## Cu4CdZnSn2S8 in P-42m, +0.5% biaxial strain in the (001) plane
HSE06 results
calculated band gap: 1.1 eV

## Al₂AsBi in P-4m2, No. 115
r²SCAN results
remark: without LO-TO splitting
highest zone-center phonon frequency: 350 cm-1

## zinc-blende aluminium antimonide, +1% (001) biaxial strain
r²SCAN results
remark: without LO-TO splitting
highest zone-center phonon frequency: 312 cm-1
lab value: unstrained AlSb (F-43m): highest zone-centre phonon 319 cm⁻¹ (infrared reststrahlen reflectivity)

## WMo₃N₂ in P-4m2, No. 115, 50% unlike-species pairs, P-4m2 ordering
rSCAN results
calculated band gap: 0.0 eV